Calculated properties

Within PET-OMat-S (machine-learned potential), Ce3CoSn [Pm-3m] (remark: without LO-TO splitting) is found to have a highest optical phonon frequency at Γ of 176 cm-1. ZrSi3C4 [P-4m2] was studied in GFN1-xTB (tight binding) (remark: without LO-TO splitting), where its highest optical phonon frequency at Γ equals 715 cm-1. rock-salt indium arsenide [Fm-3m, #225] ((001) plane strained biaxially by +2%, remaining dimensions unchanged) was studied in PET-OMat-S (machine-learned potential) (remark: without LO-TO splitting), where its highest optical phonon frequency at Γ equals 99 cm-1. Experiment gives unstrained InAs (F-43m) a highest zone-centre phonon of 214.8 cm⁻¹. SrZrSeO₆ [P312, #149] (cell parameters taken from SrZrTeO₆) was studied in r2SCAN (remark: without LO-TO splitting), where its highest optical phonon frequency at Γ equals 643 cm-1. Within rVV10, Hf₂ZrS₄Te₂ [P3m1, #156] (under an applied pressure of 4 GPa) (remark: without LO-TO splitting) is found to have a highest optical phonon frequency at Γ of 325 cm-1. Within PBEsol, FeIrCu₂ [P4mm, #99] (remark: not the ground state; without LO-TO splitting) is found to have a highest optical phonon frequency at Γ of 294 cm-1. GaS [Pnnm] was studied in r2SCAN (remark: without LO-TO splitting), where its highest optical phonon frequency at Γ equals 399 cm-1. In experiments on GaS (layered hexagonal, P63/mmc), the highest zone-centre phonon is 359 cm⁻¹ (Raman spectroscopy). Within r2SCAN, strontium orthogermanate [P2₁/m, #11] (remark: without LO-TO splitting) is found to have a highest optical phonon frequency at Γ of 748 cm-1. Within r2SCAN, K2AlTlTe4 [I-42m] (remark: without LO-TO splitting) is found to have a highest optical phonon frequency at Γ of 294 cm-1. Fr₂BaCl₄ [I4/mmm, #139] was studied in HSE06 (remark: without LO-TO splitting), where its highest optical phonon frequency at Γ equals 214 cm-1. Within r2SCAN+D3(BJ), strontium thioaluminate [I422, #97] (under biaxial strain of -0.8% in the (110) plane) (remark: without LO-TO splitting) is found to have a highest optical phonon frequency at Γ of 529 cm-1. Within SevenNet-l3i5 (machine-learned potential), Sc2TiPt3 [Immm] (remark: without LO-TO splitting) is found to have a highest optical phonon frequency at Γ of 264 cm-1. Ga₂AlNAs₂ [P3m1, #156] was studied in r2SCAN (remark: without LO-TO splitting), where its highest optical phonon frequency at Γ equals 589 cm-1. Within PBEsol, YFe2Ga2C [P4/mmm] (-1.5% biaxial strain in the (001) plane) (remark: without LO-TO splitting) is found to have a highest optical phonon frequency at Γ of 614 cm-1. Within r2SCAN, ordered PbS₀.₂Se₀.₄Te₀.₄ [R3m, #160] (remark: without LO-TO splitting) is found to have a highest optical phonon frequency at Γ of 196 cm-1. Within CAM-B3LYP, Sr2LaTaO6 [R-3] (remark: without LO-TO splitting) is found to have a highest optical phonon frequency at Γ of 794 cm-1.